Calculations on Li5Ca3MnN6 in Pnma with r2SCAN meta-GGA yield a volume of 11.5 Å³/atom.
Calculations on Zr6VPb in Pm-3 with GGA-PBE yield a calculated VBM–CBM gap of 0.00 eV.
Calculations on LiSi2BO6 in P1 with r2SCAN meta-GGA yield a formation energy from the elements of -2.82 eV atom⁻¹.
Calculations on DyRhP in P-6m2 with r2SCAN meta-GGA yield a formation energy from the elements of -1.37 eV atom⁻¹.
Calculations on TiOF2 in P3121 with r2SCAN+U yield a theoretical density of 3.05 g/cc and an E_hull (compound itself excluded from the hull) of -51 meV atom⁻¹. In experiments on TiOF2 (cubic, Pm-3m), the density is 3.09 g/cm³ (X-ray diffraction).
With r2SCAN meta-GGA, we obtain for NaEuO(SO4) in Cmme a calculated VBM–CBM gap of 0.00 eV.
Calculations on Nb3PdB6 in Pmmn with r2SCAN meta-GGA yield a volume of 9.9 Å³/atom.
Calculations on Pr2NiO4 in I4/mmm with r2SCAN+U yield a formation energy from the elements of -2.93 eV atom⁻¹.
With r2SCAN meta-GGA, we obtain for Sc2Nb2CuP4 in P-6m2 a magnetization M of 0.00 μB/atom.
With r2SCAN+D4, we obtain for GeCl2F2 in P21/c a magnitude of the lattice energy of 34.8 kJ/mol.
Calculations on B2 ScCu in Pm-3m with r2SCAN meta-GGA yield a calculated VBM–CBM gap of 0.00 eV. When it is measured, the band gap is 0 eV (CsCl type, a metal, no gap).
With r2SCAN meta-GGA, we obtain for PbBi2S4 in R-3m a magnetization M of 0.00 μB/atom.
Calculations on Ta3Sn in Pm-3n with GGA-PBE yield a B0 of 180 GPa.
With r2SCAN meta-GGA, we obtain for Ga2Te5 in I4/m (no spin) a volume of 32.8 Å³/atom.
With HSE06 hybrid DFT, we obtain for Ba2IrH5 in Pmn21 a calculated VBM–CBM gap of 1.27 eV.
Calculations on LiCaBO3 in P-62m with r2SCAN meta-GGA yield a theoretical density of 2.53 g/cc, an E_hull (compound itself excluded from the hull) of 38 meV atom⁻¹ and an E_coh of 5.90 eV atom⁻¹.
With r2SCAN meta-GGA, we obtain for LiRh in Pm-3m a largest site-resolved magnetic moment of 0.37 Bohr magnetons, a volume magnetization μ0M of 0.18 T, a magnitude of the spin polarisation of the Fermi-level density of states of 35 % and an energy of the lowest non-ferromagnetic order relative to the ferromagnetic state of 3 meV per magnetic atom.
With r2SCAN meta-GGA, we obtain for Pr2MgGe2 in P4/mbm a formation energy from the elements of -0.85 eV atom⁻¹.
Calculations on MnFeO3(OH) in Pm with r2SCAN+U yield a formation energy from the elements of -1.60 eV atom⁻¹.
With GGA-PBE, we obtain for NaMnF4 in R-3 a formation energy from the elements of -2.56 eV atom⁻¹.
With LDA against the same mixture, we obtain for CuPdPtS3 in Imm2 (compare: mixture) a ΔE_LDA vs. competing-phase mixture of 31 meV atom⁻¹.
With GGA-PBE, we obtain for Li2NiMn3O8 in R-3m a volume of 9.9 Å³/atom.
With r2SCAN meta-GGA, we obtain for Cs4Si5 in I4 a formation energy from the elements of -0.08 eV atom⁻¹.
Calculations on Na3Mn2O4 in C2 with r2SCAN meta-GGA yield a volume of 12.6 Å³/atom.
Calculations on SiAsH in P3m1 with r2SCAN meta-GGA yield a theoretical density of 2.80 g/cc and an E_coh of 3.34 eV atom⁻¹.
With GGA-PBE, we obtain for Ce3Ga in Pm-3m a theoretical density of 8.00 g/cc, an E_hull (compound itself excluded from the hull) of 8 meV atom⁻¹, an E_coh of 4.18 eV atom⁻¹ and a density of states at the Fermi level of 3.14 per eV per atom.
Calculations on TiPdAl in Cmcm with GGA-PBE yield a volume of 15.9 Å³/atom.
With GGA-PBE, we obtain for Na2NiPdF6 in I4/m a formation energy from the elements of -1.93 eV atom⁻¹.
With HSEsol, we obtain for InAlSnCl6 in Pna21 a calculated smallest direct gap of 4.15 eV, a theoretical density of 2.98 g/cc and an E_hull (compound itself excluded from the hull) of 41 meV atom⁻¹.
Calculations on NaRuO2 in C2/m with r2SCAN+rVV10 yield a volume of 10.6 Å³/atom. Measurements on NaRuO2 (R-3m) find a volume of 10.84 Å³/atom (diffraction).
With r2SCAN meta-GGA, we obtain for BeZr2O2N2 in P21212 a volume of 11.9 Å³/atom.
Calculations on RhI3 in C2/m (no spin) with r2SCAN+rVV10 yield a theoretical density of 6.17 g/cc and an E_coh of 2.90 eV atom⁻¹. When RhI3 (monoclinic, C2/m) is measured, the density is 6.4 g/cm³ (298 K).